Measurements on CaWO4 (I41/a) find a shear modulus of 37.41 GPa (tetragonal, 293 K, Hill average of single-crystal elastic constants) and a Young's modulus of 96 GPa. r2SCAN gives CaWO4 (I41/a) a shear modulus of 38 GPa and a Young's modulus of 100 GPa.

r2SCAN+rVV10 gives Y₂SiS (No. 166) a bulk modulus of 77 GPa.

r2SCAN gives the LaTi₆O₁₂(1 0 -1) surface (No. 12) a surface energy of 0.9 J/m².

r2SCAN+U+rVV10 predicts that Na₂Cu(SO₄)₂·6H₂O (No. 14) has a density of 2.34 g/cm³ and an energy above competing phases of 7 meV/atom.

r2SCAN+rVV10 gives SrBi₂W₄O₁₆ (No. 15) (remark: with spin-orbit coupling) an energy above competing phases of 46 meV/atom.

HSE06 with spin-orbit coupling predicts that K₂SnAs₂Se₆ (No. 147) has an excess of the least direct gap over the band gap by HSE06 with spin-orbit coupling of 0.28 eV and a narrowing of HSE06's band gap by spin-orbit coupling of 0.01 eV.

r2SCAN+DMFT at 600 K with a fixed double counting, paramagnetic predicts that CaLaNi (No. 62) (double counting: fixed, bands: r2scan, kelvin: 600) has a paramagnet's gap by DMFT of 0.0 eV, a mass enhancement by DMFT of 1.04, a paramagnet's largest lasting local moment along one axis by DMFT of 0.04 μB and a largest instantaneous local moment along one axis by DMFT of 0.95 μB.

r2SCAN+rVV10 gives cobalt antimony sulfide (CoSbS) (No. 61) a shear modulus of 93 GPa and a Young's modulus of 225 GPa.

r2SCAN predicts that the palmierite-type Ba₃Nb₂O₈(0001) surface has a surface energy of 0.7 J/m².

r2SCAN predicts that Co2CuGe2 (P-6m2) has a largest atomic moment of 1.41 μB, a magnetisation of 0.00 T, a size of the spin polarisation at Fermi level of 0.00 % and a lead of parallel spins over the best other order of -22.5 meV per magnetic atom.

Experiment gives Sr2CuTeO6 (I4/m) an ordered moment of 0.69 μB (for Cu, at 1.5 K, by neutron diffraction). r2SCAN+U+rVV10 predicts that double perovskite strontium copper tellurate has a largest atomic moment of 0.73 μB, a magnetisation of 0.00 T and a lead of parallel spins over the best other order of -4 meV per magnetic atom.

r2SCAN gives the (010) surface of CuNbO3 (C2/m) a surface energy of 0.8 J/m².